Simulation summary

C40 VSi2 (P6422), -2.4% uniaxial strain along [11-20]
functional: SevenNet-0 (machine-learned potential)
volume per atom: 12.7 Å3/atom
lab value: unstrained VSi2 (P6422): volume 12.82 Å³/atom (diffraction)

EuZnAlP2 (Cm)
functional: SevenNet-l3i5 (machine-learned potential)
remark: doubtful: it relaxed to a cell whose proportions differ from the given one's by over 8%
volume per atom: 20.4 Å3/atom

SnSb7 (R3m), -0.5% uniaxial strain along [11-20]
functional: PBE
volume per atom: 31.6 Å3/atom

Hg3S2Te (C2), C2-type order, 13% pairs of dissimilar atoms
functional: PBE+D3(BJ)
volume per atom: 26.4 Å3/atom

Ru5Ir (P-6m2), uniaxial strain ∥ [1-100]: +1.6%
functional: PBEsol
volume per atom: 13.5 Å3/atom

YHfFe4 (F-43m)
functional: PBEsol
volume per atom: 14.5 Å3/atom

RbLuSbI (R3m), at 4 GPa
functional: revPBE
volume per atom: 35.4 Å3/atom

CsCl-type ScAl, (001) biaxial strain, ε = -2.4%
functional: r2SCAN
volume per atom: 19.0 Å3/atom

zinc silicon nitride (ZnSiN2) (R-3m)
functional: PBE+D3(BJ)
volume per atom: 8.6 Å3/atom

LuBiAl2O6 (P4/mmm), at 5 GPa
functional: PBE
volume per atom: 10.2 Å3/atom

Ta2MoSe8 (Cmmm)
functional: PET-OMAD-S (machine-learned potential)
volume per atom: 28.2 Å3/atom

CdZn2S3 (P3m1), uniaxial strain ∥ [11-20]: +1.5%
functional: Stillinger-Weber (force field)
volume per atom: 21.5 Å3/atom

matlockite-type BaFI
functional: PBEsol
volume per atom: 28.1 Å3/atom
lab value: volume 28.74 Å³/atom (diffraction)

2H-gallium antimonide
functional: r2SCAN
volume per atom: 28.8 Å3/atom

body-centered cubic niobium
functional: vdW-DF-cx
volume per atom: 17.5 Å3/atom
lab value: volume 17.98 Å³/atom (diffraction)

CdZn2Te3 (P3m1), uniaxial strain ∥ [1-100]: +1%
functional: LDA
volume per atom: 29.6 Å3/atom